{"formula": "ZrSnBr6", "sg": "C2/m, no. 12", "xc": "PET-OMat-S+D3(BJ) (machine-learned potential)", "cell volume per atom [Å^3/atom]": 32.9}
{"formula": "Y4Sc3BN8", "sg": "P3m1, no. 156", "xc": "PET-OMAD-S (machine-learned potential)", "cell volume per atom [Å^3/atom]": 15.0}
{"formula": "AlNiPt2Co2", "sg": "C2/m, no. 12", "case": "ferromagnetic alignment", "xc": "PBEsol+SOC", "near-Fermi-level density of states (DOS, window half-width ≈ 0.4 eV) [states/eV per atom]": 1.096, "largest on-site spin moment [μB]": 1.492, "magnitude of the largest atomic orbital magnetic moment [μB]": 0.058}
{"formula": "HgMn2GeO6", "sg": "R3", "xc": "PET-OMat-S (machine-learned potential)", "elastic stiffness coefficient c44 [GPa]": 27.31, "Hill-averaged Poisson ratio": 0.346, "longitudinal wave speed c_L in a polycrystal [km s⁻¹]": 5.254, "polycrystalline shear wave velocity [km s⁻¹]": 2.547, "Debye temperature from elastic constants [K]": 376.9}
{"formula": "LiHg2AlSe4", "sg": "I-4", "xc": "HSE06", "elastic stiffness coefficient c33 [GPa]": 59.22, "elastic stiffness coefficient c44 [GPa]": 23.65, "Hill-averaged Poisson ratio": 0.319, "longitudinal wave speed c_L in a polycrystal [km s⁻¹]": 3.379, "polycrystalline shear wave velocity [km s⁻¹]": 1.741, "Debye temperature from elastic constants [K]": 196.1}
{"formula": "Ir7Y4Si6", "sg": "Im-3m, no. 229", "xc": "PET-OMAD-S (machine-learned potential)", "longitudinal wave speed c_L in a polycrystal [km s⁻¹]": 5.307, "polycrystalline shear wave velocity [km s⁻¹]": 3.078, "Debye temperature from elastic constants [K]": 402.1}
{"formula": "CF4", "sg": "C2/c, no. 15", "xc": "HSE06+D3", "m_e* [m_0]": 0.67}
{"formula": "ErOH", "sg": "F-43m, no. 216", "xc": "r²SCAN", "largest on-site spin moment [μB]": 2.885}
{"formula": "BiSc4Se3", "sg": "I4/mmm, no. 139", "xc": "HSE06", "cell volume per atom [Å^3/atom]": 21.9}
{"formula": "In5IrYb", "sg": "P4/mmm, no. 123", "expt.": "a = 4.62, c = 7.402 Å (diffraction)", "xc": "r²SCAN", "density [g/cc]": 9.753, "mean NN distance [angstrom]": 2.889, "lattice parameter a [angstrom]": 4.644, "length of lattice vector c [angstrom]": 7.414, "mean distance between the iridium site and the 8 closest atoms [angstrom]": 2.761}
{"formula": "InAu2Ag6", "sg": "Immm, no. 71", "xc": "r2SCAN+rVV10", "cell volume per atom [Å^3/atom]": 17.4}
{"formula": "β-brass (ZnCu)", "sg": "Pm-3m, no. 221", "expt.": "volume = 12.77 Å³/atom (diffraction)", "xc": "PET-OMat-S (machine-learned potential)", "cell volume per atom [Å^3/atom]": 13.0}